Computed values

r²SCANh gives Ag1 O3 Sb1 (Pnn2) a formation energy per atom of -1.11 eV per atom.
RPBE predicts that the Bi2 Er1 Sc1 (10-10) surface (P-3m1) has an E_ads(N) from RPBE of 0.18 eV.
HSE06 predicts that 4H-Si has a computed minimum direct band gap of 1.94 eV. Experiment gives Si (phase not stated) a smallest direct gap of 3.4 eV (4.2 K, at Γ point).
r²SCAN+rVV10 predicts that Ba3 O2 (R-3m) has an average volume per atom of 27.6 Å3/atom.
HSE06 gives AgBiMnTeO6 (P21) a magnetic moment of 0.00 μB per atom.
r2SCAN gives β-TeO3 a computed energy band gap of 1.99 eV. Experiment gives it a band gap of 3.25 eV (VF3-type rhombohedral (phase I, beta-TeO3), powder).
r2SCAN gives NaPd4Si4 (I4/m) an average volume per atom of 18.1 Å3/atom.
r²SCAN+rVV10 gives the Cu3 Ga1 (20-21) surface (P6_3/mmc) a WF of 4.84 eV.
r2SCAN predicts that Co1 Ni3 Sb4 (Pmma) has a density of 8.81 g/cm³, a decomposition energy ΔEd (compound minus competing phases) of 16 meV atom⁻¹, a crystal binding energy relative to isolated atoms of 3.81 eV per atom and a DOS at EF of 0.44 per eV per atom.
DD-RSH-CAM with spin-orbit coupling gives Ga1 In3 O6 (Ia-3) a computed energy band gap of 3.81 eV.
r²SCAN+rVV10 predicts that the Ag3 Al1 S6 Sb2 (10-14) surface (R-3) has a surface energy of 0.48 J/m^2.
r²SCAN+U gives Al1 Fe1 O5 Sr2 (Ima2) a maximum local magnetic moment of 3.92 μB, a net magnetization of 0.00 T and an E(lowest non-FM order) − E(FM) of -197 meV per magnetic atom.